{"compound": "Sr2FeO3F", "space_group": "P4/nmm", "method": "r2SCAN+U", "volume [Å³ per atom]": 14.0, "observed": "volume = 13.95 Å³/atom (diffraction)"}
{"compound": "Li6TiSi", "space_group": "Pmn21", "method": "r2SCAN", "volume [Å³ per atom]": 19.6}
{"compound": "Ni2TiSiO6", "space_group": "Pm", "method": "r2SCAN+U", "remark": "the magnetic order is undecided", "maximum magnetic moment on an individual atom [Bohr magnetons]": 1.72, "magnetic polarization J [T]": 0.06, "ferromagnetic stabilization energy relative to the lowest competing magnetic order [meV per magnetic atom]": -2}
{"compound": "Heusler Fe2TiSb", "system": "(331) facet", "method": "r2SCAN", "γ_surf [J/m2]": 1.63}
{"compound": "CaSn2", "space_group": "Cmcm", "method": "r2SCAN+rVV10", "formation energy per atom [eV atom⁻¹]": -0.47}
{"compound": "HfPtAl", "space_group": "F-43m", "system": "(210) surface", "method": "r2SCAN", "γ_surf [J/m2]": 1.55}
{"compound": "Cu2SeO6", "space_group": "P-1", "method": "r2SCAN+rVV10", "ρ [g/cc]": 4.45, "energy relative to competing phases [meV atom⁻¹]": 48, "cohesive energy [eV atom⁻¹]": 3.75}
{"compound": "CuZn9O10", "space_group": "P1", "method": "r2SCAN", "remark": "the magnetic order is undecided", "maximum magnetic moment on an individual atom [Bohr magnetons]": 0.65, "magnetic polarization J [T]": 0.05, "ferromagnetic stabilization energy relative to the lowest competing magnetic order [meV per magnetic atom]": 0.0}
{"compound": "CrIrSi2", "space_group": "P21", "method": "r2SCAN", "volume [Å³ per atom]": 12.8}
{"compound": "Nb2MoO6", "space_group": "P2/c", "method": "r2SCAN+U", "formation energy per atom [eV atom⁻¹]": -2.63}
{"compound": "Nb4AlC2", "space_group": "Cmcm", "method": "r2SCAN", "magnetic moment [μB/atom]": 0.00}
{"compound": "Zn4SbAsI2", "space_group": "I-4", "method": "HSE06", "calculated minimum direct energy gap [eV]": 2.02, "ρ [g/cc]": 4.95, "energy relative to competing phases [meV atom⁻¹]": 11}